bond-order (force field) run on ordered Cd0.5Zn0.5Te (space group P3m1), -1% [11-20] uniaxial strain (remark: without LO-TO splitting) finished: top zone-centre optical mode = 226 cm⁻¹
PBEsol run on ilmenite-type magnesium metastannate finished: minimum optical phonon frequency ω_min at the Γ point (imaginary modes negative) = 153.3 cm⁻¹, average high-frequency dielectric constant = 3.869, orientationally averaged refractive index in the long-wavelength limit = 1.967, Δn (ne − no) = -0.093
LDA run on PbRu2SnO6 (space group P4/mmm), at 4 GPa finished: average DOS within approximately ±0.2 eV of the Fermi level = 0.933 states/eV per atom
PBE run on titanium(IV) oxide (TiO2) (space group P6_222), under 6 GPa finished: calculated lowest direct bandgap = 3.760 eV; vs observed: TiO2 (anatase, I41/amd) at ambient pressure: smallest direct gap 3.5 eV
PBE run on BaCu3Ga4 (space group P4/mmm) finished: cell parameter a = 4.333 Å, unit-cell parameter c = 8.255 Å, mass per unit volume = 6.501 g/cm3, mean NN distance = 2.669 Å
PBEsol run on TaCrAlC (space group P-3m1), under 10 GPa finished: average DOS within approximately ±0.2 eV of the Fermi level = 0.412 states/eV per atom
PBEsol run on ordered Zr0.75Ti0.25O2 (space group Amm2), under 4 GPa (remark: doubtful) finished: hole effective mass mh* harmonically averaged over directions = 1.663 m_e
PET-MAD-S 1.6 (machine-learned potential) run on scandium sesquioxide (Sc2O3) (space group C2/m), under 4 GPa finished: atomic volume = 11.7 Å³ per atom; vs observed: Sc2O3 (Ia-3) at ambient pressure: volume 11.92 Å³/atom (diffraction)
revPBE run on ordered Sn0.5Ge0.5S2, two-dimensional crystal, using the SnGeSe4 cell parameters finished: E_vac − E_CBM = 5.70 eV
LDA run on BiSb3S6 (space group R3m) (remark: doubtful: the gap is so narrow that the bands may be crossed or inverted) finished: calculated lowest direct bandgap = 0.067 eV
PET-OMAD-S (machine-learned potential) run on Al2NP (space group P3m1) finished: atomic volume = 14.9 Å³ per atom
PBE run on MgCdSSe (space group P3m1) finished: atomic volume = 26.4 Å³ per atom
r2SCAN run on Na4Br3Cl (space group Pm-3m), +1% biaxial strain in the (001) plane finished: hole effective mass mh* harmonically averaged over directions = 1.112 m_e, E_strain = 0.869 meV per atom, mean biaxial stress (tension positive) = 0.618 GPa
PBE run on Ba3La2Bi3 (space group P-4m2), on the lattice of Ba3Ca2Bi3 finished: average DOS within approximately ±0.2 eV of the Fermi level = 1.262 states/eV per atom
PBEsol run on In2Ga3AlP6 (space group Cm), biaxial ε∥ = -0.8%, (100) plane finished: maximum distance from P to its first-shell neighbors = 2.520 Å, strain along the (100) plane normal = 0.538 %
LDA (VWN) run on PdPtGeSi (space group Pmn2_1) finished: average DOS within approximately ±0.2 eV of the Fermi level = 0.247 states/eV per atom